compound; symmetry; case; theory; remark; result; experiment
Ge2MgSSe2; P-3m1; -; PET-MAD-S 1.6 (machine-learned potential); -; "Voigt–Reuss–Hill shear modulus 38.46 GPa; Hill Young's modulus EH 95.91 GPa; elastic stiffness constant C11 112.0 GPa; elastic stiffness constant C12 35.17 GPa; elastic stiffness constant C13 43.23 GPa; elastic stiffness constant C33 100.8 GPa"; -
Rb2KCu3As2; R-3m; -; MACE-MPA-0 (machine-learned potential); without LO-TO splitting; highest Γ-point phonon frequency 275 1/cm; -
MnP-type molybdenum monoarsenide; Pnma; -0.75% uniaxial strain along [010]; DFT-PBEsol; -; "DOS near EF (about ±0.2 eV) 0.588 states/eV per atom; energy relative to the unstrained structure 0.505 meV per atom; uniaxial normal stress (compression negative) -1.368 GPa"; -
NaAg2TlSe2; P-3m1; -; hybrid DFT (HSE06); -; calculated band gap 0.70 eV; -
LiVO3; R-3; -; LDA+U; -; volume 9.3 A^3/atom; -
KF5; I41/amd; -; hybrid DFT (HSE06); -; calculated band gap 2.14 eV; -
Cd5Be3Se6Te2; R3m; -; PET-MAD-S 1.6 (machine-learned potential); -; ΔEf -0.62 eV per atom; -
TaAu3; Pmmn; -; PET-OMat-S (machine-learned potential); -; volume 17.7 A^3/atom; -
AuAlTe2; I-42d; -; DFT (r2SCAN); -; electron band mass 0.08 mₑ; -
face-centered cubic tungsten; -; -; vdW-DF-cx; -; "DOS near EF (about ±0.2 eV) 1.303 states/eV per atom; mean carrier speed at the Fermi energy 4.720 10⁵ m/s"; -
Be3ZnSTe3; R3m; -; PET-OMat-S (machine-learned potential); -; ΔEf -0.48 eV per atom; -
TaN; P-62m; -; DFT (r2SCAN); -; volume 11.4 A^3/atom; volume 11.34 Å³/atom (diffraction)
anatase (titanium dioxide); -; +0.75% shear strain between [001] and [110]; vdW-DF-cx; -; electron band mass 0.55 mₑ; unstrained TiO2 (anatase, I41/amd): electron mass 1 m_e (single crystal)
Zr4Au4AlGa3; P-43m; +2% uniaxial strain along [001]; DFT-PBEsol; -; calculated Eg (direct) 0.467 eV; -
Ir2GeB2; I4/mmm; -; PET-OMAD-S (machine-learned potential); without LO-TO splitting; highest Γ-point phonon frequency 630 1/cm; -
Pb4MgSeTe4; I4/mmm; -; GFN1-xTB (tight binding); without LO-TO splitting; highest Γ-point phonon frequency 284 1/cm; -
Cd2Bi2O7; C2/m; -; MS2; -; "energy at which optical absorption first reaches 10 per micrometre 1.569 eV; reflectivity at 589 nm 26.36 %; n at 589 nm 2.560; extinction coefficient k at 589 nm 1.110; n at 193 nm 1.824; extinction coefficient k at 193 nm 0.826"; -
Ti2ZnN; P6_3/mmc; -; hybrid DFT (HSE06); -; "elastic stiffness constant C33 285.9 GPa; elastic stiffness constant C44 94.27 GPa; Voigt-Reuss-Hill Poisson ratio ν_VRH 0.210; longitudinal acoustic velocity (polycrystalline average) 7.370 km/s; transverse acoustic velocity vT in polycrystalline form 4.467 km/s; θD from elastic constants 625.2 K"; -
Sr2Au6In; Fm-3m; -; DFT (r2SCAN); doubtful; DOS near EF (about ±0.2 eV) 0.224 states/eV per atom; -
Zr2Al2C3; C2/m; -; LAK; doubtful: it includes the strain energy of another functional's geometry; ΔEf -0.42 eV per atom; -
KMg4Bi3; R-3m; -; MS2; -; volume 32.2 A^3/atom; -
Ti5ZnCd2; I4/mmm; -; PET-OMAD-S (machine-learned potential); -; lowest Γ-point phonon frequency excluding acoustic modes (imaginary reported as negative) 96.42 1/cm; -
FrAg3S2; P-3m1; -; hybrid DFT (HSE06); -; "calculated Eg (direct) 3.303 eV; harmonic average of the effective mass of holes over crystal directions 0.702 mₑ"; -
Sc5AgS8; F-43m; +1% biaxial strain in the (111) plane; DFT (r2SCAN); -; volume 22.3 A^3/atom; -
Zn3Sn3Se2Te4; C2/m; -; DFT (r2SCAN); -; DOS near EF (about ±0.4 eV) 0.219 states/eV per atom; -
ordered Hf0.5Ti1.5SiC3; P3m1; -; MACE-MPA-0 (machine-learned potential); -; "elastic stiffness constant C44 35.44 GPa; Voigt-Reuss-Hill Poisson ratio ν_VRH 0.363; longitudinal acoustic velocity (polycrystalline average) 6.527 km/s; transverse acoustic velocity vT in polycrystalline form 3.030 km/s; θD from elastic constants 435.4 K"; -
Si3Ge4; C2/m; at 4 GPa; DFT (r2SCAN); doubtful; electron band mass 0.26 mₑ; -
CoMnVS4; Cm; spins parallel; HSEsol; -; calculated band gap 0.00 eV; -
Sr2FePtO6; R-3; -; SevenNet-0 (machine-learned potential); -; "elastic stiffness constant C44 55.30 GPa; Voigt-Reuss-Hill Poisson ratio ν_VRH 0.348; longitudinal acoustic velocity (polycrystalline average) 5.582 km/s; transverse acoustic velocity vT in polycrystalline form 2.696 km/s; θD from elastic constants 388.1 K"; -
LiVIrAl; F-43m; -; PET-OMat-S+D3(BJ) (machine-learned potential); -; ΔEf -0.64 eV per atom; -
lithium antimonate; R-3c; -; r2SCANh; -; calculated Eg (direct) 3.776 eV; -
AlGaS3; Pmm2; -; MGGAC; -; calculated band gap 2.82 eV; -